First-principles data

ordered TiSi0.625Ge0.375 (Pm, monoclinic) (+2% biaxial strain in the (001) plane) was studied in MACE-MPA-0 (machine-learned potential), where its cell volume per atom equals 15 Å^3/atom.

Within MACE-MPA-0 (machine-learned potential), HfN3NbZr (I4mm, tetragonal) (-2% biaxial strain in the (110) plane) is found to have a cell volume per atom of 11 Å^3/atom.

Within DFT-PBEsol, Ba3Si4 (P42/mnm, tetragonal) (+1.5% biaxial strain in the (110) plane) is found to have a cell volume per atom of 30 Å^3/atom.

BaPbZr2O6 (I-42m) was studied in DFT (r2SCAN), where its cell volume per atom equals 14 Å^3/atom.

SnPbBr4 (P2/m) was studied in rev-vdW-DF2, where its cell volume per atom equals 35 Å^3/atom.

Within DFT (r2SCAN), ferrite (iron) is found to have a cell volume per atom of 12 Å^3/atom. Experiment gives it a volume of 11.84 Å³/atom (diffraction).

ordered W0.5Mo0.5S0.25Se1.75 (Pm, monoclinic) was studied in GFN1-xTB (tight binding) (remark: doubtful: it relaxed to a cell whose proportions differ from the given one's by over 8%), where its cell volume per atom equals 19 Å^3/atom.

hexagonal cadmium sulphide (-0.8% uniaxial strain along [11-20]) was studied in DFT-PBEsol, where its cell volume per atom equals 25 Å^3/atom. As measured, unstrained CdS (P63mc) has a volume of 25.12 Å³/atom (diffraction).

NbS4W (P-6m2, hexagonal) was studied in vdW-DF, where its cell volume per atom equals 20 Å^3/atom.

Within DFT-PBEsol, CsNb2O7Sb (P4/mmm, tetragonal) is found to have a cell volume per atom of 15 Å^3/atom.

silver(I) nitrate (R3m, rhombohedral) was studied in DFT-PBE, where its cell volume per atom equals 13 Å^3/atom. As measured, AgNO3 (Pbca) has a volume of 12.97 Å³/atom (diffraction).

Ca (Im-3m) was studied in DFT-PBE, where its cell volume per atom equals 42 Å^3/atom. In experiments on Ca (Fm-3m), the volume is 43.63 Å³/atom (299 K, diffraction).